| Formula | Symmetry | Case | Method | Volume [Å³/atom] | experiment |
|---|---|---|---|---|---|
| lanthanum scandate | P63/mmc | +1% uniaxial strain along [0001] | MACE-MPA-0 (machine-learned potential) | 15.3 | unstrained LaScO3 (Pnma): volume 13.31 Å³/atom (diffraction) |
| KNaGeF6 | F-43m | -1.5% biaxial strain in the (001) plane | PET-MAD-S 1.6+D3(BJ) (machine-learned potential) | 14.2 | - |
| Sr4Mg3NiF16 | Cm | - | PBE+U | 13.9 | - |
| Ag3Al5 | P4/mmm | +3% biaxial strain in the (001) plane | PET-OMAD-S (machine-learned potential) | 16.8 | - |
| MoSTe | R3m | +3.6% biaxial strain in the (0001) plane | PET-OMat-S+D3(BJ) (machine-learned potential) | 21.2 | - |
| Mn2Co3Ni3 | P-4m2 | - | PET-OMat-S (machine-learned potential) | 11.1 | - |
| Ga3Al5N8 | P3m1 | P3m1 order with 38% unlike pairs | GGA-PBEsol | 10.8 | - |
| BaSrHfTiO6 | Pmmm | -1% uniaxial strain along [001] | PBE+U | 13.6 | - |
| SbTe | Fm-3m | - | GGA-PBEsol | 30.0 | - |
| NbMoS3 | P21/m | - | GFN1-xTB (tight binding) | 17.2 | - |
| NbReS2Se2 | P-6m2 | -1.5% biaxial strain in the (0001) plane | r2SCAN+D3(BJ) | 19.3 | - |
| Sn3GeSe4 | I4/mmm | - | MACE-MPA-0 (machine-learned potential) | 26.4 | - |